{"formula": "wurtz-stannite CdCu2SiS4", "xc": "r²SCAN+rVV10", "atomic volume [Å³ per atom]": 18.9, "measured": "volume = 19.24 Å³/atom (diffraction)"}
{"formula": "Ir2MnTi", "sg": "Fm-3m", "xc": "DFT (r2SCAN)", "atomic volume [Å³ per atom]": 14.5}
{"formula": "Ga2BiTe", "sg": "P4/mmm", "xc": "DFT (PBEsol)", "atomic volume [Å³ per atom]": 25.0}
{"formula": "lanthanum stannate", "sg": "P2_1/m", "xc": "r²SCAN+rVV10", "atomic volume [Å³ per atom]": 16.9}
{"formula": "In3Ag2Rb", "sg": "Cmcm", "xc": "DFT (r2SCAN)", "atomic volume [Å³ per atom]": 26.9}
{"formula": "Mg36C", "sg": "P-3m1", "case": "spin-unpolarized", "xc": "DFT (r2SCAN)", "atomic volume [Å³ per atom]": 21.9}
{"formula": "CaAl2O4", "sg": "P21/m", "xc": "r²SCAN+rVV10", "atomic volume [Å³ per atom]": 10.2, "measured": "CaAl2O4 (P21/c): volume = 12.73 Å³/atom (diffraction)"}
{"formula": "potassium metathioborate", "sg": "R-3c", "xc": "r²SCAN+rVV10", "atomic volume [Å³ per atom]": 23.9, "measured": "volume = 24.41 Å³/atom (diffraction)"}
{"formula": "strontium orthoplumbate", "sg": "Pbam", "xc": "r²SCAN+rVV10", "atomic volume [Å³ per atom]": 15.5, "measured": "volume = 15.47 Å³/atom (diffraction)"}
{"formula": "K5BrCl4", "sg": "R-3m", "xc": "DFT (r2SCAN)", "atomic volume [Å³ per atom]": 32.1}
{"formula": "delafossite RhPdO2", "xc": "DFT (r2SCAN)", "atomic volume [Å³ per atom]": 12.0}
{"formula": "V3Ga2C", "sg": "P4132", "xc": "DFT (r2SCAN)", "atomic volume [Å³ per atom]": 12.0}